compound & symmetry & system & method & remark & result & measured \\
\hline
Ge3Si3N8 & R3 & +1.5% uniaxial strain along [0001] & DFT-PBE & - & theoretical band gap 2.68 eV & - \\
alpha-cristobalite GeO2 & P41212 & - & DFT (LDA) & - & volume 13.7 Å³/atom & GeO2 (P42/mnm): volume 9.20 Å³/atom (diffraction) \\
WMo2Al & Ama2 & +1.2% [001] uniaxial strain & DFT-PBEsol & - & volume 15.1 Å³/atom & - \\
RhPtPb4 & Cmme & +2% [100] uniaxial strain & DFT-PBE & - & longest distance from Pt to its first shell of neighbours 3.045 Å; mean transverse strain -0.677 % & - \\
WCrO6 & - & ultrathin sheet & SCAN & doubtful & electron affinity 8.35 eV & - \\
natroxalate (NaCO2) & - & +1% [010] uniaxial strain & DFT-PBEsol & without LO-TO splitting & highest zone-center phonon frequency 1642 cm-1 & unstrained NaCO2 (P21/c): highest zone-centre phonon 1643 cm⁻¹ (Raman microprobe) \\
Li6S2HBr & C2 & - & LAK & - & mean electron effective mass 0.53 m_e & - \\
Bi3SbTe6 & R-3m & - & PBE+D3(BJ) & - & lattice constant a 8.716 Å; lattice constant c 30.17 Å; density 7.600 g/cm³; mean distance to the nearest neighbour 3.071 Å & - \\